* Fe3RuCo2Ni2 (Fmm2, #42): RPA@PBEsol (remark: doubtful: it includes the strain energy of another functional's geometry) formation energy 0.1 eV per atom
* Heusler TiCo2Sn: PET-OMat-S (machine-learned potential) cell volume per atom 14 Å³ per atom; vs experimental value: volume 13.91 Å³/atom (diffraction)